Simulation summary

Compound  Space group  Case  Functional  Remark  Atomic volume [Å3/atom]  experiment
SrLi2SiTe4  I222  -  HSE06 hybrid DFT  -  30.0  -
SrRuTeO6  P312  -0.75% biaxial strain in the (0001) plane  DFT (PBEsol)  -  14.0  -
Ta2HfVC3  Cm  -  PET-OMat-S (machine-learned potential)  -  12.4  -
rorisite (CaFCl)  P4/nmm  -  HSE06 hybrid DFT  -  17.4  volume 17.23 Å³/atom (diffraction)
G-phase MnAl12  -  +0.75% biaxial strain in the (001) plane  rMS-RPBEl  -  16.2  -
Ca3Sc3Sn2TaO14  P321  at 6 GPa  DFT (PBEsol)  -  13.1  -
Fe3Sn  P6_3/mmc  -  HSE06 hybrid DFT  doubtful  14.8  volume 13.98 Å³/atom (diffraction)
Pu3Al  P4mm  +2.4% biaxial strain in the (001) plane  PET-OMat-S (machine-learned potential)  -  21.5  -
Pt3Ni2  P-1  no spin  HSE06 hybrid DFT  -  13.5  -
ZrVMoN3  I4mm  -  DFT (PBEsol)  -  10.4  -
Ta2Sn2S7Se  P3m1  -  rVV10  -  22.2  -
Cs2FeF5  P4/mmm  -  r²SCAN+rVV10  -  21.2  -
As2O3  P21/m  -  rev-vdW-DF2  -  15.7  As2O3 (P21/c): volume 16.25 Å³/atom (100 K, diffraction)
Fe3Pt2Pd5  P4/mmm  -  SevenNet-l3i5 (machine-learned potential)  -  14.7  -
Ruddlesden–Popper K2SrTa2O7  -  -  HSE06 hybrid DFT  -  14.4  volume 14.42 Å³/atom (diffraction)
Mg6Te5Se  C2/m  -  r2SCAN meta-GGA  -  25.3  -
SrCuSb2  P4/nmm  -  r2SCAN meta-GGA  -  26.5  -
Ti3N  P6_322  -  MACE-MPA-0 (machine-learned potential)  -  13.9  -
Cs2GeClBr5  I4mm  -  HSE06 hybrid DFT  -  36.1  -
Rb2SeCl4Br2  I4/mmm  -  HSE06 hybrid DFT  -  31.4  -
Au2CuPbTe4  I-42m  -  HSE12  -  30.9  -
C5H7Br2N5  Pnma  -  SevenNet-0+D3(BJ) (machine-learned potential)  -  11.5  -
Hf2SnS5Se  P3m1  -  r²SCAN+D3(BJ)  -  22.9  -
HgSiCl6  R-3  -  r²SCAN-L  -  22.5  -
GaB2  P6/mmm  -  DFT (PBEsol)  -  9.3  -
Zr3NbAl2C2  P3m1  -  DFT (PBEsol)  -  16.2  -
RbYbS2  P6_3/mmc  -  DFT (PBEsol)  -  25.4  RbYbS2 (R-3m): volume 26.11 Å³/atom (293 K, diffraction)
BeCu2GeS4  I-4  -0.5% biaxial strain in the (001) plane  DFT (PBEsol)  -  16.9  -
LaNiO3  R-3c  -1.5% biaxial strain in the (0001) plane  DFT (PBEsol)  -  10.8  unstrained LaNiO3 (R-3c): volume 11.25 Å³/atom (diffraction)
Ca3Ga2O6  I4/mmm  -2% uniaxial strain along [100]  r2SCAN meta-GGA  -  12.3  -
HfWN2  P-6  -  r2SCAN meta-GGA  -  11.5  -
Ga3AlSe3S  P3m1  at 1.5 GPa  PBEsol+D3(BJ)  -  21.8  -